Simulation summary

Formula, Symmetry, Case, Functional, Remark, Result, experiment
beta-FeSe, P4/nmm, -, r2SCAN+rVV10, -, formation energy -0.38 eV per atom, formation enthalpy -75.3 kJ/mol (298 K)
zinc blende CuF, -, -, PBE+D3, -, formation energy -0.66 eV per atom, -
P2Se5, P21/c, -, r2SCAN, -, volume 29.1 A^3/atom, "volume 26.97 Å³/atom (295 K, diffraction)"
Pd₂In₃, P-3m1, -, LDA, -, volume 19.0 A^3/atom, -
SmCrO₃, Pnma, -, r2SCAN+U, -, longitudinal elastic wave velocity 6.77 km s⁻¹; S-wave velocity VS 3.72 km s⁻¹; Debye characteristic temperature 548 K, -
Cs₂In₂(Te₄O₁₀)(TeO₃)₂, P-1, -, vdW-DF3-opt2, -, volume 17.9 A^3/atom, "volume 17.95 Å³/atom (298 K, diffraction)"
MnWO₄, P2/c, -, optB88-vdW, -, formation energy -2.22 eV per atom, "formation enthalpy -1305 kJ/mol (monoclinic, 298 K)"
SbSBr, Pnma, -, optB86b-vdW, -, lattice parameter a 8.250 Å; b 3.950 Å; unit-cell parameter c 9.806 Å, "a = 8.26, b = 3.97, c = 9.79 Å (diffraction, on the paper's own axes)"
LiZnPO₄, Cc, -, revPBE+D3, -, formation energy -2.06 eV per atom, -
RhSb₃, Im-3, -, HSE06+D3, -, c33 229 GPa; c44 58.3 GPa; c66 58.3 GPa, -
chalcopyrite CuGaTe₂, -, -, vdW-DF-cx, -, isotropic shear modulus 24.6 GPa; polycrystalline Young's modulus E 64.1 GPa; Poisson's ratio of a randomly oriented polycrystal 0.301; c11 74.8 GPa; c12 43.5 GPa; c13 43.2 GPa, "Young's modulus 60.4 GPa (chalcopyrite, ultrasound)"
zinc blende CuBr, -, -, rVV10, -, lattice parameter a 5.740 Å, "a = 5.691 Å (sphalerite, 298 K)"
Co2Al5, P63/mmc, -, vdW-DF2, -, volume 14.4 A^3/atom, volume 13.67 Å³/atom (diffraction)
Mn3Si, Fm-3m, -, r2SCAN+D3, -, Mn spin magnetic moment ms 3.02 μB, "ordered moment 0.2 μB (Heusler type, for Mn, Mn II site, approximate)"
K₃GdF₆, P2₁/c, -, r2SCAN0, -, theoretical band gap 9.54 eV, -
rock salt SrS, Fm-3m, r2SCAN+rVV10 optimized structure, an optimally tuned hybrid with spin-orbit coupling, -, theoretical band gap 4.31 eV, "band gap 4.3 eV (rock salt, indirect)"
P-phase NaNbO₃, -, -, B3LYP, -, lattice parameter a 5.544 Å; b 5.630 Å; unit-cell parameter c 15.535 Å, "a = 3.915 Å (perovskite, on the paper's own axes)"
Lu₅Si₃, P6₃/mcm, -, "PET-MAD (a learned potential that was trained on r2SCAN), at its own relaxed structure and not DFT's", -, volume 22.1 A^3/atom, volume 22.35 Å³/atom (diffraction)
C15 TaV₂, Fd-3m, -, PBEsol, -, B0 212 GPa, bulk modulus 194 GPa (resonant ultrasound spectroscopy)
ZrI₃, Pmmn, -, HSE06+D3, -, lattice parameter a 6.544 Å; b 12.296 Å; unit-cell parameter c 7.104 Å, "a = 6.679, b = 12.594, c = 7.292 Å (293 K, diffraction, on the paper's own axes)"
hexagonal VB₂, -, -, RPBE, -, formation energy -0.72 eV per atom, formation enthalpy -203.9 kJ/mol (hexagonal)
Mg₇Si₄O₁₄(OH)₂, C2, -, LAK, -, lattice parameter a 10.196 Å; b 11.607 Å; unit-cell parameter c 5.669 Å; unit cell parameter beta 126.31 °, -
Zr₂Ag, I4/mmm, -, optB86b-vdW, -, volume 20.9 A^3/atom, volume 21.08 Å³/atom (diffraction)
NdScO3, Pnma, -, PBEsol, -, ion-clamped dielectric constant 4.96, -
Al₂SiO₄(OH)₂, Pnma, -, SCAN, -, volume 8.1 A^3/atom, -
magnetite (Fe₃O₄), Fd-3m, -, revPBE, -, isotropic shear modulus 51.7 GPa; polycrystalline Young's modulus E 140 GPa; Poisson's ratio of a randomly oriented polycrystal 0.354; c11 218 GPa; c12 130 GPa; c13 130 GPa, "shear modulus 60.3 GPa (magnetite, inverse spinel, single crystal, Voigt-Reuss-Hill average from single-crystal constants, GHz ultrasonic interferometry), Young's modulus 230.8 GPa (magnetite, isotropic mean value for mineral), Poisson's ratio 0.263 (cubic, 293 K, polycrystal average from single-crystal data), C11 273 GPa (magnetite, single crystal, 298 K), C12 106 GPa (magnetite, single crystal, 298 K)"
CsCl-type CsBr, Pm-3m, -, r2SCAN+rVV10, "of the electrons alone, at long wavelengths", RI 1.72; birefringence Δn 0.000, "refractive index 1.709 (single crystal, at 500 nm, 298 K)"
tetragonal PbTiO3, P4mm, -, vdW-DF3-opt2, -, formation energy -2.51 eV per atom, "formation enthalpy -1191 kJ/mol (single crystal, 298 K, Knudsen effusion mass spectrometry with DSC heat capacities)"
cubic BaSnO₃, Pm-3m, at the r2SCAN geometry, G₀W₀@PBE, -, theoretical smallest direct gap 3.02 eV, "smallest direct gap 3.1 eV (cubic perovskite, single crystal, optical transmission)"
Ag7PbP3S12, P21/c, -, r2SCANh, -, volume 22.0 A^3/atom, "volume 21.37 Å³/atom (293 K, diffraction)"
Ni₃P, I-4, -, HSE06+D3, -, Ni spin magnetic moment ms 0.78 μB, -
rhombohedral perovskite LaAlO₃, -, -, PBE+D3, -, lattice parameter a 5.373 Å; unit-cell parameter c 13.100 Å, "a = 3.792 Å (pseudocubic perovskite, single crystal, pseudocubic cell)"